When LuHg (Pm-3m) is measured, the volume is 23.46 Å³/atom (diffraction). Within PBE, CsCl-type LuHg in Pm3̄m, #221 is found to have a mean atomic volume of 24.3 Å³ per atom. Y₂Ag₃CrF₁₂ in P3, #143 was studied in PBE+U, where its mean atomic volume equals 13.0 Å³ per atom. Cs2AgSbI6 in Fm-3m was studied in vdW-DF, where its mean atomic volume equals 45.7 Å³ per atom. Within PBEsol+D3(BJ), cesium selenide in P6₃/mmc, #194 is found to have a mean atomic volume of 36.6 Å³ per atom. BaSrTi2O6 in Fm-3m was studied in WC, where its mean atomic volume equals 12.3 Å³ per atom. Within SevenNet-l3i5 (machine-learned potential), Al₃As₂Sb in Imm2, #44 (+2% isotropic strain within the (001) plane) is found to have a mean atomic volume of 26.5 Å³ per atom. Within LDA, V₂CSi in Pmmn, #59 (at p = 3 GPa) is found to have a mean atomic volume of 11.1 Å³ per atom. Within PBE, Dy3Ru4Ni3Ga4 in Immm is found to have a mean atomic volume of 16.7 Å³ per atom. When SiO2 (C2221) is measured, the volume is 15.08 Å³/atom (diffraction). Within Tersoff (force field), orthorhombic tridymite (silica) in C222₁, #20 is found to have a mean atomic volume of 15.7 Å³ per atom. YRh₂Si₂ in I4/mmm, #139 was studied in SCAN, where its mean atomic volume equals 16.0 Å³ per atom. Within CHGNet 0.3.0 (machine-learned potential), Pt₃Fe₅ in P4mm, #99 (at p = 12 GPa) is found to have a mean atomic volume of 12.0 Å³ per atom. Within PET-OMAD-S+D3(BJ) (machine-learned potential), Cs₂Sn₂Cl₃Br₃ in P4mm, #99 is found to have a mean atomic volume of 34.4 Å³ per atom. NbMoPt4Si6 in Pm (-1% uniaxial strain along [010]) was studied in PBEsol, where its mean atomic volume equals 14.7 Å³ per atom. Experimentally, GaTe (C2/m) has a volume of 29.94 Å³/atom (diffraction). Within PBE+D3(BJ), gallium telluride in P6₃mc, #186 is found to have a mean atomic volume of 29.9 Å³ per atom. Within r2SCAN, Cs₂Pb₂Cl₃IBr₂ in Pmm2, #25 (+2% isotropic strain within the (001) plane) is found to have a mean atomic volume of 42.1 Å³ per atom. Pb₃Si₃N₈ in P6̄, #174 was studied in MACE-MPA-0 (machine-learned potential), where its mean atomic volume equals 14.4 Å³ per atom. BaAg2Pb in R-3m (-1% uniaxial strain along [0001]) was studied in PBE, where its mean atomic volume equals 31.0 Å³ per atom. Co₃In₂Te₂ in R3̄m, #166 was studied in PET-OMat-S (machine-learned potential), where its mean atomic volume equals 19.2 Å³ per atom. zirconium thallium carbide in P6₃/mmc, #194 was studied in PET-OMat-S (machine-learned potential), where its mean atomic volume equals 18.7 Å³ per atom. Within PBE, Zr₅NiSb₉ in P4/n, #85 is found to have a mean atomic volume of 23.3 Å³ per atom. MgSrO₄ in I422, #97 was studied in PBEsol+D3, where its mean atomic volume equals 11.5 Å³ per atom. Within PBEsol, ordered Sc₀.₇₅In₀.₂₅N in Cmmm, #65 is found to have a mean atomic volume of 11.6 Å³ per atom. Pb2BiTaO6 in Amm2 was studied in PBEsol, where its mean atomic volume equals 16.6 Å³ per atom. When Zn2SiO4 (R-3) is measured, the volume is 12.42 Å³/atom (diffraction). Within PET-OMat-S (machine-learned potential), zinc silicate in I4̄2m, #121 is found to have a mean atomic volume of 12.8 Å³ per atom.